MoO₃-II by r2SCAN+rVV10 -> V/N 12.3 A^3/atom; vs lab value: MoO3 (Pnma): volume 12.69 Å³/atom (diffraction)
MgZnZr₄O₁₀ (space group Amm2) by LDA -> V/N 13.2 A^3/atom
Ge₂ZrSnO₆ (space group R3m) by GW (G0W0 from PBE) -> theoretical band gap 3.97 eV
Sn₂Ge₂SSe₃ (space group Pm), under biaxial strain of -1.5% in the (001) plane by r2SCAN+rVV10 -> maximum distance from Ge to its first-shell neighbors 2.571 Å, lattice strain perpendicular to the (001) planes 0.799 %
B₅AlP₄As₂ (space group Cm) by MACE-MPA-0 (machine-learned potential) -> isotropic shear modulus μ (Hill approximation) 63.12 GPa, VRH Young's modulus 163.6 GPa, Poisson's ratio (Hill) 0.296, Vickers hardness predicted by an empirical model 9.531 GPa, longitudinal sound velocity v_l (polycrystalline) 7.754 km/s, transverse sound velocity v_t of the polycrystalline aggregate 4.172 km/s
KScPb₂O₆ (space group Amm2), at a pressure of 4 GPa by PBEsol -> V/N 14.6 A^3/atom
CsCu₂Br₃ (space group Cmcm) by vdW-DF2 (remark: doubtful: it relaxed to a cell whose proportions differ from the given one's by over 8%) -> V/N 32.9 A^3/atom; vs lab value: volume 29.52 Å³/atom (diffraction)
Ba2ZrSnO6 (space group P4/mmm), +2.4% biaxial strain in the (001) plane, other dimensions held by PBE (remark: doubtful) -> direction-averaged hole mass m_h (harmonic mean) 1.359 m₀, strain energy 17.00 meV per atom
RhPtCu₂Al₈ (space group C222) by MACE-MPA-0 (machine-learned potential) -> formation energy per atom -0.48 eV/atom
Sb4SeS (space group P3m1) by LDA (VWN) (remark: doubtful) -> average DOS within approximately ±0.4 eV of the Fermi level 0.467 states/eV per atom
ZrI₄ (space group C2/c) by PBE0@PBE -> theoretical band gap 3.44 eV
CdHgBr₄ (space group P4̄m2), under biaxial strain of +0.75% in the (001) plane by LDA -> V/N 30.3 A^3/atom
HfWN2 (space group P-6m2) by PBE -> compression modulus 294 GPa
SiO₂ (space group Cc), +2.4% shear, axes [100] and [010] by HSE06@PBE -> theoretical direct band gap 7.429 eV; vs lab value: unstrained SiO2 (P42/mnm): optical gap 8.75 eV (single crystal, 290 K, optical absorption threshold)
Mn3Sn (space group P63/mmc), spins ferromagnetic by PBE -> average DOS within approximately ±0.2 eV of the Fermi level 0.862 states/eV per atom, spin polarisation of the electronic states near the Fermi level -1.16 %, maximum atom-resolved spin moment 1.744 μ_B; vs lab value: Mn3Sn (P63/mmc): ordered moment 2.54 μB (single crystal, for Mn, single-crystal neutron diffraction at 300 K)
8H-ZnS, initially P63mc, polymorph 1 by PBE+D3(BJ) -> V/N 19.6 A^3/atom; vs lab value: volume 19.71 Å³/atom (8-layer polytype, diffraction)